When CsRbAuP (space group Ama2) is calculated with HSE06 hybrid DFT, the calculated widest gap in the density of states around EF is 1.525 eV and the calculated energy gap between occupied and unoccupied states is 1.525 eV.
We ran RS-DDH on MgCu2SiSe4 (space group Pmn21) and found that its calculated widest gap in the density of states around EF is 2.076 eV and its calculated energy gap between occupied and unoccupied states is 2.076 eV.
When the point defect P(N) in ZnAl2GeN4 (space group I-42m) (1 in 20) is calculated with optB88-vdW, the calculated widest gap in the density of states around EF is 2.199 eV and the calculated energy gap between occupied and unoccupied states is 2.199 eV.
When Se substituting for S (next to 4 Zn) in MgZn5S3Te3 (space group P3m1) (1 in 9) is calculated with DFT-LDA, the calculated widest gap in the density of states around EF is 0.320 eV and the calculated energy gap between occupied and unoccupied states is 0.320 eV.
We ran DFT (PBEsol) on the point defect Ga(In) in gadolinium indate (space group P63cm) (1 in 6) and found that its calculated widest gap in the density of states around EF is 1.811 eV and its calculated energy gap between occupied and unoccupied states is 1.811 eV.
When the neutral point defect Sc(Y) (site 3 of 3) in Y3Sc4AlN8 (space group P2) (32-atom cell) is calculated with HSE06 hybrid DFT, the calculated widest gap in the density of states around EF is 1.197 eV and the calculated energy gap between occupied and unoccupied states is 1.197 eV.
When the point defect B(Al) (site 2 of 2) in Sc2InAl3N6 (space group P-3m1) (1 in 12) is calculated with HSE06 hybrid DFT, the calculated widest gap in the density of states around EF is 1.591 eV and the calculated energy gap between occupied and unoccupied states is 1.591 eV.
When the neutral point defect V(S) (next to 3 Cu and 1 In) in copper indium sulfide (space group R3m) (28-atom cell) is calculated with HSE06 hybrid DFT, the calculated widest gap in the density of states around EF is 1.109 eV and the calculated energy gap between occupied and unoccupied states is 1.109 eV. In experiments on undoped CuInS2 (phase not stated), the band gap is 1.45 eV (photocathode material).
We ran SOGGA11 on the neutral point defect V(Hg) (site 3 of 3) in Cd3Hg3SeTe5 (space group Pmm2) (24-atom cell) and found that its calculated widest gap in the density of states around EF is 0.973 eV and its calculated energy gap between occupied and unoccupied states is 0.000 eV.
We ran HSE06 hybrid DFT on CdB2GeO6 (space group R-3) and found that its calculated widest gap in the density of states around EF is 5.431 eV and its calculated energy gap between occupied and unoccupied states is 5.431 eV.
When the point defect Au(Ag) in AgCd2InSe4 (space group I-42m) (1 in 4) is calculated with HSE06 hybrid DFT, the calculated widest gap in the density of states around EF is 0.998 eV and the calculated energy gap between occupied and unoccupied states is 0.998 eV.
When the neutral point defect In(Ta) in BaInTaO5 (space group C2/c) (32-atom cell) is calculated with MS0, the calculated widest gap in the density of states around EF is 1.977 eV and the calculated energy gap between occupied and unoccupied states is 0.718 eV.
When the point defect H(O) (next to 4 Ba and 2 Sr) in Ba4SrO5 (space group I4/m) (1 in 20) is calculated with r2SCAN meta-GGA, the calculated widest gap in the density of states around EF is 2.553 eV and the calculated energy gap between occupied and unoccupied states is 0.000 eV.
We ran HSE06 hybrid DFT on the neutral point defect Te(i) in Zn2SeTe (space group P3m1) (36-atom cell) and found that its calculated widest gap in the density of states around EF is 1.587 eV and its calculated energy gap between occupied and unoccupied states is 1.587 eV. Measurements on undoped ZnSe0.5Te0.5 (alloy, F-43m) find a band gap of 2.3 eV.
When the point defect As(S) in NaBaAgSnS4 (space group I-4) (6.25% As) is calculated with HSE06 hybrid DFT, the calculated widest gap in the density of states around EF is 1.147 eV, the calculated energy gap between occupied and unoccupied states is 0.914 eV, the total magnetization of the cell is 1 μB and the maximum spin magnetic moment on a single atom is 0.306 μB.
We ran DD-r²SCANH on copper metasilicate (space group Pmma) (remark: not the ground state; doubtful) and found that its calculated widest gap in the density of states around EF is 5.522 eV. In experiments on CuSiO3 (dehydrated dioptase, R-3), the band gap is 3.52 eV (powder, 300 K, UV-VIS reflectance).
When O substituting for F (site 2 of 4) in BaBr2F8 (space group I-4) (1 in 32) is calculated with MS1, the calculated widest gap in the density of states around EF is 2.348 eV and the calculated energy gap between occupied and unoccupied states is 1.555 eV.
We ran HSE06 hybrid DFT on TlCdF2Cl (space group P4mm) and found that its calculated widest gap in the density of states around EF is 3.651 eV and its calculated energy gap between occupied and unoccupied states is 3.651 eV.
We ran DFT (PBEsol) on the point defect O(N) in manganese carbodiimide (space group R-3m) (1 in 16) and found that its calculated widest gap in the density of states around EF is 0.472 eV and its calculated energy gap between occupied and unoccupied states is 0.000 eV. Experiment gives undoped MnCN2 (R-3m) a band gap of 3.4 eV (powder, 295 K, N K-edge X-ray emission and absorption).
When strontium peroxide (space group Cmcm) is calculated with B3PW91, the calculated widest gap in the density of states around EF is 4.816 eV and the calculated energy gap between occupied and unoccupied states is 4.816 eV.
When the point defect Te(Se) (next to 3 Cd and 1 Mg) in MgCd6ZnSe8 (space group P-42m) (1 in 16) is calculated with HSE06 hybrid DFT, the calculated widest gap in the density of states around EF is 1.729 eV and the calculated energy gap between occupied and unoccupied states is 1.729 eV.
When the point defect As(N) in Zn4P6N12Se (space group I-43m) (1 in 24) is calculated with HSE06 hybrid DFT, the calculated widest gap in the density of states around EF is 4.203 eV and the calculated energy gap between occupied and unoccupied states is 4.203 eV.
We ran DFT (PBEsol) on the neutral point defect V(Se) (next to 1 Cd and 3 Zn) in CdZn3S2Se2 (space group R3m) (32-atom cell) and found that its calculated widest gap in the density of states around EF is 1.173 eV and its calculated energy gap between occupied and unoccupied states is 1.173 eV.
We ran SCAN on tetragonal tungsten(VI) oxide (space group P4/ncc) and found that its calculated widest gap in the density of states around EF is 1.497 eV and its calculated energy gap between occupied and unoccupied states is 1.497 eV. Experiment gives WO3 (phase not stated) a band gap of 2.8 eV (orthorhombic).